First-principles data

Al2Sr3Ge4 (C2/m, no. 12) was studied in r²SCAN, where its formation energy equals -0.5 eV per atom. SnIrSr2N (P4/mmm, no. 123) was studied in r²SCAN, where its formation energy equals -0.6 eV per atom. Fr2SiCl6 (Fm-3m, no. 225) was studied in r2SCAN+rVV10, where its formation energy equals -1.9 eV per atom. Within r2SCAN+rVV10, Li2Pu2Br7 (P-1) is found to have a formation energy of -1.7 eV per atom. Zn4Si2O7(OH)2·H2O (Imm2) was studied in r²SCAN, where its formation energy equals -1.9 eV per atom. In the lab, it shows a formation enthalpy of -3865 kJ/mol for Zn4Si2H4O10 (298.15 K, melt solution calorimetry). ZnRhNb (P6_3/mmc, no. 194) was studied in r²SCAN, where its formation energy equals -0.4 eV per atom. Within r2SCAN+U, Mn3O4F2 (P2_1/c, no. 14) is found to have a formation energy of -2.2 eV per atom. Ti5Sn3 (P63/mcm) was studied in r²SCAN, where its formation energy equals -0.4 eV per atom. Ga2PdBa2 (C2/m, no. 12) was studied in r²SCAN, where its formation energy equals -0.5 eV per atom. Within r²SCAN, TaTi2K3O8 (P-3m1, no. 164) is found to have a formation energy of -2.9 eV per atom. Sc4C2As (Cmcm, no. 63) was studied in r²SCAN, where its formation energy equals -0.9 eV per atom. Au7MgSr2 (P-4m2, no. 115) was studied in r²SCAN, where its formation energy equals -0.6 eV per atom. Within r2SCAN+rVV10, C15H13Cl2NOS (P-1) is found to have a formation energy of -0.1 eV per atom. Within r²SCAN, BaCuGa3 (I4mm) is found to have a formation energy of -0.4 eV per atom. Within r²SCAN, Ag3PtLa4 (P4/mmm, no. 123) is found to have a formation energy of -0.5 eV per atom. Pd5Sr2Si4 (Cmce, no. 64) was studied in r²SCAN, where its formation energy equals -0.8 eV per atom.